Simulation summary

According to DFT-r2SCAN, NiRu2Si6 [Immm, no. 71] has a density of states within about 0.2 eV of the Fermi energy of 0.309 states/eV per atom.
According to DFT (LDA), AgCoSi2 [Pmn2_1, no. 31] has a density of states within about 0.2 eV of the Fermi energy of 0.393 states/eV per atom.
According to DFT-PBE, C2TaW [P3m1, no. 156] has a density of states within about 0.2 eV of the Fermi energy of 0.591 states/eV per atom and a mean Fermi velocity ⟨v_F⟩ of 3.705 10⁵ m/s.
According to TPSS, Sr2HfNbO6 [P4/mmm] has a density of states within about 0.2 eV of the Fermi energy of 0.248 states/eV per atom.
According to rev-vdW-DF2, NbSe2Te2W [P3m1, no. 156] has a density of states within about 0.2 eV of the Fermi energy of 0.573 states/eV per atom.
According to DFT-PBE, simple cubic Sb (at 2 GPa) (remark: doubtful) has a density of states within about 0.2 eV of the Fermi energy of 0.479 states/eV per atom.
According to DFT-PBEsol, C2SiW [P3m1, no. 156] (+4.5% shear strain between [1-100] and [0001]) has a density of states within about 0.2 eV of the Fermi energy of 0.322 states/eV per atom, an E_strain of 3.839 meV atom⁻¹ and a shear stress of 2.445 GPa.
At the DFT-PBEsol level, B2MnNiP2 [Pm, no. 6] (-1.2% biaxial strain in the (010) plane) shows a density of states within about 0.2 eV of the Fermi energy of 0.412 states/eV per atom, a spin polarisation near the Fermi level of -5.31 %, a max. atomic spin moment m_s of 1.481 Bohr magnetons, an E_strain of 3.292 meV atom⁻¹ and an average in-plane stress (σ_xx + σ_yy)/2 (tensile > 0) of -4.177 GPa.
According to DFT-PBE, Fe2TiV [P4/mmm, no. 123] (+3.6% uniaxial strain along [001]) has a density of states within about 0.2 eV of the Fermi energy of 0.868 states/eV per atom, a mean Fermi velocity ⟨v_F⟩ of 2.594 10⁵ m/s, a spin polarisation near the Fermi level of 54.28 % and a max. atomic spin moment m_s of 0.568 Bohr magnetons.
At the DFT (LDA) level, GeSi2Ti2Zr [Cmmm, no. 65] (at 15 GPa) shows a density of states within about 0.2 eV of the Fermi energy of 0.499 states/eV per atom.
According to DFT-PBEsol, Mn5FeSn2 [Amm2] (at 10 GPa) has a density of states within about 0.2 eV of the Fermi energy of 0.759 states/eV per atom, a spin polarisation near the Fermi level of 28.36 % and a max. atomic spin moment m_s of 1.549 Bohr magnetons.
According to DFT-r2SCAN, AlInPSb [P3m1, no. 156] (+2% biaxial strain in the (10-10) plane) has a density of states within about 0.2 eV of the Fermi energy of 0.050 states/eV per atom.
At the DFT-PBE level, HgPbSeTe [P4/mmm, no. 123] shows a density of states within about 0.2 eV of the Fermi energy of 0.263 states/eV per atom and a mean Fermi velocity ⟨v_F⟩ of 6.604 10⁵ m/s.
At the DFT-PBE level, face-centered cubic Co shows a density of states within about 0.2 eV of the Fermi energy of 1.164 states/eV per atom, a mean Fermi velocity ⟨v_F⟩ of 3.775 10⁵ m/s, a spin polarisation near the Fermi level of -73.92 % and a max. atomic spin moment m_s of 1.755 Bohr magnetons. Experiment gives Co (cubic close-packed (fcc), nanocrystalline, Fm-3m) an ordered moment of 1.8 μB (film, 21.6 nm, for Co, 300 K, SQUID magnetometry).
According to DFT-PBEsol, AgCo2Cu3Sb2 [R3m, no. 160] has a density of states within about 0.2 eV of the Fermi energy of 0.738 states/eV per atom, a spin polarisation near the Fermi level of -9.11 % and a max. atomic spin moment m_s of 0.203 Bohr magnetons.
At the DFT (LDA) level, L10 NiPt shows a density of states within about 0.2 eV of the Fermi energy of 1.744 states/eV per atom, a spin polarisation near the Fermi level of -39.15 % and a max. atomic spin moment m_s of 0.644 Bohr magnetons. When Ni0.5Pt0.5 (alloy, Fm-3m) is measured, the ordered moment is 0.28 μB (for Ni, magnetic diffuse neutron scattering).